Te substituting for Ge in cubic antiperovskite Ca3GeO [Pm-3m] (1 in 8) was studied in hybrid DFT (HSE06), where its computed widest gap near the Fermi level equals 0.491 eV and its computed gap between filled and empty levels equals 0.000 eV. Experiment gives undoped Ca3GeO (Imma) a band gap of 0.8 eV (powder, diffuse reflectance). Antimony at the tellurium position (Sb_Te) in NaInSeTe [No. 9] (1/8 substitution) was studied in DD-r2SCANH (remark: doubtful), where its computed widest gap near the Fermi level equals 1.801 eV. Within hybrid DFT (HSE06), selenium at the nitrogen position (Se_N) (site 2 of 3) in α-P₃N₅ [No. 15] (1/20 substitution) is found to have a computed widest gap near the Fermi level of 1.895 eV, a computed gap between filled and empty levels of 1.008 eV, a net spin moment of the cell of 1 μB and a largest spin moment on one atom of 0.101 μB. Experiment gives P3N5 (amorphous) an optical gap of 5.1 eV (film, approximate value). Within hybrid DFT (HSE06), Sr₃SiO [No. 74] is found to have a computed widest gap near the Fermi level of 0.606 eV and a computed gap between filled and empty levels of 0.606 eV. Measurements on Sr3SiO (Pnma) find a band gap of 0.84 eV (powder, diffuse reflectance). Within hybrid DFT (HSE06), a neutral Al vacancy in LaAlGeO5 [C2/c] (48-atom cell) is found to have a computed widest gap near the Fermi level of 2.389 eV, a computed gap between filled and empty levels of 0.276 eV, a net spin moment of the cell of 3 μB and a largest spin moment on one atom of 0.693 μB. Within hybrid DFT (HSE06), Sc₅NCl₈ [No. 12] is found to have a computed widest gap near the Fermi level of 3.604 eV and a computed gap between filled and empty levels of 0.000 eV. HgCr₂O₄ [No. 227] was studied in hybrid DFT (HSE06), where its computed widest gap near the Fermi level equals 2.451 eV, its computed gap between filled and empty levels equals 2.451 eV and its largest spin moment on one atom equals 2.922 μB. In experiments on it, the ordered moment is 1.74 μB (for Cr, assuming a single magnetic phase, at a low temperature, by neutron diffraction, on a polycrystal). A neutral vacancy on the zinc sublattice (V_Zn) in ZnInGeN₃ [No. 4] (supercell size: 36 atoms) was studied in RS-DDH (remark: doubtful), where its computed widest gap near the Fermi level equals 1.188 eV. NaYSSe [No. 160] was studied in DFT-PBEsol, where its computed widest gap near the Fermi level equals 1.828 eV and its computed gap between filled and empty levels equals 1.828 eV. Mg₂₅Mn₂Se₂₇ [No. 44] (closely spaced impurity pair) was studied in DFT-PBEsol, where its computed widest gap near the Fermi level equals 1.639 eV and its computed gap between filled and empty levels equals 1.639 eV. Within DD-r2SCANH, antimony at the selenium position (Sb_Se) in ordered SrSe₀.₈Te₀.₂ [No. 87] (1/16 substitution) (remark: doubtful) is found to have a computed widest gap near the Fermi level of 1.598 eV. Within DFT (r2SCAN), antimony at the cadmium position (Sb_Cd) (site 1 of 4) in Cd₄Zn₂S₅Se [No. 156] (1/12 substitution) (remark: doubtful: the moment doesn't fit the electron count, so bands are partly filled on this k-mesh) is found to have a computed widest gap near the Fermi level of 1.372 eV and a computed gap between filled and empty levels of 0.000 eV. rhombohedral double perovskite Ba₂BiTaO₆ was studied in Hartree-Fock, where its computed widest gap near the Fermi level equals 10.44 eV and its computed gap between filled and empty levels equals 10.44 eV. Experiment gives Ba2BiTaO6 (R-3) a band gap of 3.2 eV (film, 40 nm, optical absorption). Phosphorus at the oxygen position (P_O) (site 2 of 4) in Ga₂GeO₅ [No. 58] (1/20 substitution) was studied in B3LYP, where its computed widest gap near the Fermi level equals 2.368 eV, its computed gap between filled and empty levels equals 2.368 eV, its net spin moment of the cell equals 1 μB and its largest spin moment on one atom equals 0.428 μB. Germanium at the oxygen position (Ge_O) (site 1 of 2) in orthorhombic LaGaO₃ (1/24 substitution) was studied in hybrid DFT (HSE06), where its computed widest gap near the Fermi level equals 2.834 eV and its computed gap between filled and empty levels equals 2.834 eV. Measurements on undoped LaGaO3 (Pnma) find a band gap of 4.4 eV. A neutral Pb vacancy in Pb2CdS3 [P-3m1] (24-atom cell) was studied in hybrid DFT (HSE06), where its computed widest gap near the Fermi level equals 1.205 eV.